When Sn2Cs2Cl3Br3 (No. 25) is calculated with HSE06, the theoretical smallest direct gap is 1.382 eV. Measurements on CsSnCl1.5Br1.5 (alloy, Pm-3m) find a band gap of 2.26 eV (diffuse reflectance).

When PbFCl-type SrFCl is calculated with r²SCAN+D3(BJ), the lowest optical phonon at the zone centre (negative if imaginary) is 108.7 cm⁻¹, the mean electronic relative permittivity is 2.779, the long-wavelength refractive index (mean over directions) is 1.667 and the birefringence (extraordinary less ordinary index) is -0.017. Measurements on it find an electronic permittivity of 2.71 (in the basal plane) and a refractive index of 1.63 (at 589 nm, along c, grain immersion in white light).

When In2PAs (No. 160) (under biaxial strain of -2.4% in the (11-20) plane) is calculated with MACE-MPA-0 (machine-learned potential), the energy relative to the unstrained cell is 10.95 meV/atom and the mean in-plane stress, positive in tension is -2.612 GPa.

We ran PBE on Ga2AlP3 (C222) (-1.5% biaxial strain in the (010) plane) and found that its theoretical smallest direct gap is 1.573 eV.

We ran PBE on PtRu5NbTa (No. 25) and found that its longest distance from Ru to its first shell of neighbours is 2.792 Å.

We ran PBE+D3(BJ) on Al2GaIn3Sb6 (No. 156) (under biaxial strain of -0.5% in the (11-20) plane) and found that its theoretical band gap is 0.00 eV.

We ran PBEsol on PbLa2S4 (No. 122) and found that its hole mass (harmonic mean over directions) is 0.877 m_e.

We ran LDA on SnZnO3 (No. 160) (under biaxial strain of -1.2% in the (0001) plane) and found that its lowest optical phonon at the zone centre (negative if imaginary) is 121.5 cm⁻¹.